We ran r2SCAN on the (010) surface of NiRu2Al3 (space group Cmmm) (no spin) and found that its work function is 4.80 eV.

We ran r2SCAN+rVV10, against HSE06's band edges on the Tl_Zn defect in Zn3TeSe2 (space group Cc) and found that its defect's donor level, below the conduction-band bottom is 0.96 eV, its defect's deepest level, from the nearer band edge is 0.96 eV, its peak of the defect's emission is 0.92 eV and its defect's classical barrier to capture is 0.54 eV.

We ran r2SCAN+rVV10 on a (20-1)-oriented Pb8Sn7WTe16 surface (space group Cm) and found that its surface energy is 0.35 J/m2.

We ran r2SCAN on Ca3Mg7Pt4 (space group C2/m) and found that its formation energy is -0.71 eV/atom.

We ran r2SCAN+rVV10 on the (001) surface of Pb3SnTe4 (space group P4/mmm) and found that its surface energy is 0.35 J/m2.

When a (112)-oriented CuAu-I GaAlAs2 surface is calculated with r2SCAN+rVV10, the surface energy is 0.92 J/m2.

When Y2ZrO5 (space group Pnma) is calculated with r2SCAN, the energy of the cheapest swap of two unlike atoms is 1.20 eV.

When Zn2GeON2 (space group P6_3mc) is calculated with r2SCAN, the shear modulus is 82 GPa and the Young's modulus is 213 GPa.

We ran PBEsol on HfTi2C3 (space group Immm) and found that its shear modulus is 183 GPa and its Young's modulus is 443 GPa.

When Na2Ni3O5 (space group P-1) is calculated with r2SCAN+U, the largest atomic moment is 1.63 μB, the magnetisation is 0.00 T and the lead of parallel spins over the best other order is -20 meV per magnetic atom.

When Sr2TaNb4O9 (space group P4/mmm) is calculated with r2SCAN, the volume is 13.0 Å³/atom.

We ran r2SCAN+rVV10 on the (311) surface of PdGa15Ge4Sb8Te4 (space group Cm) and found that its surface energy is 0.70 J/m2.

We ran r2SCAN on LuPt2Ge (space group Cmcm) and found that its density is 15.18 g/cm³, its energy above competing phases is -33 meV/atom, its cohesive energy is 5.97 eV/atom and its states at Fermi level is 0.30 per eV per atom.

When InTe2 (space group Pnnm) is calculated with r2SCAN+rVV10, the formation energy is -0.29 eV/atom.

We ran PBEsol against the same mixture relaxed again on Hf3Si (space group P42/n) (compare: mixture) and found that its energy in PBEsol above the mixture of its competing phases is 39 meV per atom.

When perovskite calcium iridate is calculated with r2SCAN, the formation energy is -1.86 eV/atom.

When a (001)-oriented Ta5Be2As surface (space group I4/mcm) is calculated with r2SCAN, the surface energy is 2.18 J/m2.

When KSi3As3 (space group Pbam) is calculated with HSE06, the calculated band gap is 2.04 eV.

We ran r2SCAN+U+rVV10 on Ni2(TeO3)Cl2 (space group P2_1/m) and found that its shear modulus is 27 GPa and its Young's modulus is 71 GPa.

Experiment gives BaMo(PO4)2 (C2/m) a volume of 14.06 Å³/atom (diffraction). We ran r2SCAN+U on BaMo(PO4)2 (space group C2/m) and found that its volume is 14.2 Å³/atom.

We ran G0W0 with spin-orbit coupling on Mg2NbN3 (space group C2/c) and found that its calculated band gap is 2.58 eV.

We ran r2SCAN on W3CoB3 (space group Cmcm) and found that its bulk modulus is 361 GPa.

When potassium chromite (space group P6_3/mmc) is calculated with r2SCAN+rVV10, the density is 4.34 g/cm³, the energy above competing phases is -71 meV/atom and the cohesive energy is 4.80 eV/atom.

We ran r2SCAN on Ag2GaAlS4 (space group I-4) and found that its magnetic moment is 0.00 μB/atom.

When Hf3Zr2Si4 (space group P4_12_12) is calculated with r2SCAN, the shear modulus is 96 GPa and the Young's modulus is 237 GPa.

When a (11-1)-oriented Mg2Ag6Ga3 surface (space group P-1) is calculated with r2SCAN, the work function is 4.07 eV.

When Bi3Se2 (space group R-3m) is calculated with r2SCAN+rVV10, the volume is 30.0 Å³/atom.

We ran r2SCAN on La2Bi4O9 (space group C2) and found that its bulk modulus is 78 GPa.

We ran HSE06 on YSc3O6 (space group P2_1/m) and found that its calculated least direct gap is 4.27 eV.

When Sc16Al47Si (space group I4/mmm) is calculated with r2SCAN, the volume is 17.0 Å³/atom.

When HfPtZn2 (space group Cmcm) is calculated with r2SCAN, the bulk modulus is 144 GPa.

When PbCl2 (Pnma) is measured, the density is 5.98 g/cm³ (cotunnite) and the cohesive energy is 2.74 eV per atom (heats of formation). We ran r2SCAN+rVV10 on cotunnite (plumbous chloride) and found that its density is 5.96 g/cm³, its energy above competing phases is -756 meV/atom and its cohesive energy is 3.35 eV/atom.